Simulation summary

| compound | space group | functional | remark | result | measured |
|---|---|---|---|---|---|
| FeAlO3 | #33 | r2SCAN+U | - | average volume per atom 9.9 Å³/atom | volume = 9.82 Å³/atom (30 K, diffraction) |
| KZn2Po2 | #12 | r2SCAN | - | computed lowest direct bandgap 0.92 eV | - |
| Pb2AsI | #166 | r2SCAN+rVV10 | - | average volume per atom 32.6 Å³/atom | - |
| Nb15Al3Sn2(001) slab | #115 | r2SCAN | - | surface energy σ 2.01 J/m² | - |
| SrLa2ZnO5 | #68 | r2SCAN | - | computed lowest direct bandgap 4.37 eV | - |
| Ca3LaMnBi5 | #129 | r2SCAN | - | density 6.92 g/cm3; energy above the lowest-energy combination of other phases 130 meV/atom; cohesive energy per atom 3.20 eV per atom; density of states at the Fermi level 0.63 per eV per atom | - |
| GdInO2 | C2/m | r2SCAN | the magnetic order is undecided | largest atom-resolved magnetic moment 6.85 Bohr magnetons | - |
| Bi3SbTe6 | #11 | r2SCAN+rVV10 | - | formation enthalpy -0.19 eV per atom | - |
| Mn4Ir3Al4 | #123 | r2SCAN | - | density 9.36 g/cm3; energy above the lowest-energy combination of other phases 36 meV/atom; cohesive energy per atom 5.06 eV per atom; density of states at the Fermi level 0.44 per eV per atom | - |
| LaMoN3 | R3c | r2SCAN | - | net magnetization 0.00 Bohr magnetons per atom | - |
| La12Co6Sn | Im-3 | r2SCAN | - | density 6.70 g/cm3; energy above the lowest-energy combination of other phases 59 meV/atom; cohesive energy per atom 4.26 eV per atom; density of states at the Fermi level 0.63 per eV per atom | - |
| ZrAg3Si | P21/m | r2SCAN | - | net magnetization 0.00 Bohr magnetons per atom | - |